DFT results

Compound; Symmetry; experimental value; Functional; Result
Cu2PdF6; P21, #4; -; r2SCAN; "maximum local magnetic moment 1.32 μ_B; magnetization 0.00 T; energetic preference for ferromagnetism over the lowest-lying alternative ordering -38.6 meV per magnetic atom"
MgMoO3; Cc, #9; -; r2SCAN+U; enthalpy of formation -2.39 eV per atom
ZrBr2; P63/mmc, #194; -; r2SCAN+rVV10; calculated VBM–CBM gap 0.75 eV
KFeF4; Cmcm, #63; -; PBE; enthalpy of formation -2.47 eV per atom
TlMn2F5; Imm2, #44; -; r2SCAN+U; enthalpy of formation -2.60 eV per atom
Rb3V3O8; P-3m1; -; r2SCAN; enthalpy of formation -2.53 eV per atom
RuVO4; I41md, #109; -; r2SCAN+U; net magnetic moment μ 0.18 Bohr magnetons per atom
AgCd; P31m, #157; -; r2SCAN; net magnetic moment μ 0.00 Bohr magnetons per atom
hcp MoH; -; -; PBE; average volume per atom 8.8 Å^3/atom
MgAuGa; P63/mmc, #194; -; PBE; enthalpy of formation -0.40 eV per atom
MnV(BO3)2; R-3, #148; -; r2SCAN+U; enthalpy of formation -2.50 eV per atom
Cs4RaNp3O12; Amm2, #38; -; r2SCAN+rVV10; "maximum local magnetic moment 0.95 μ_B; magnetization 0.00 T; energetic preference for ferromagnetism over the lowest-lying alternative ordering -13 meV per magnetic atom"
NaAlF4; Cmcm, #63; -; HSE06; enthalpy of formation -3.48 eV per atom
NaAlH4; Cmcm; -; PBE; calculated direct gap E_g^dir 4.66 eV
Li2BaCdAs2; P3m1; -; r2SCAN; enthalpy of formation -0.93 eV per atom
Ni3PdS4; P42/m; -; r2SCAN; net magnetic moment μ 0.00 Bohr magnetons per atom
VPt2; Cmcm; -; PBEsol, from the elastic constants; "polycrystalline longitudinal sound velocity 5.03 km s⁻¹; v_t (polycrystal) 2.62 km s⁻¹; Debye characteristic temperature from elastic data 359 K"
LiTl2O2F3; R-3m, #166; -; r2SCAN+rVV10; average volume per atom 15.4 Å^3/atom
ScW3Re2B4; Pmmm; -; r2SCAN; net magnetic moment μ 0.00 Bohr magnetons per atom
Ce3Ga; Pm-3m; -; r2SCAN; net magnetic moment μ 0.99 Bohr magnetons per atom
CsMo2O2(PO4)(P2O7); P2/c, #13; -; r2SCAN+U; net magnetic moment μ 0.00 Bohr magnetons per atom
SiAs2; P-421m, #113; SiAs2 (Pa-3): volume 18.21 Å³/atom (diffraction); r2SCAN+rVV10; average volume per atom 23.4 Å^3/atom
Sr2Pt2In; Cmmm; -; r2SCAN; "theoretical density 8.51 g/cm^3; cohesive energy 4.30 eV per atom; DOS at E_F 0.41 per eV per atom"
KCu2O2; Cmcm, #63; -; HSE06; "calculated direct gap E_g^dir 2.72 eV; theoretical density 4.53 g/cm^3"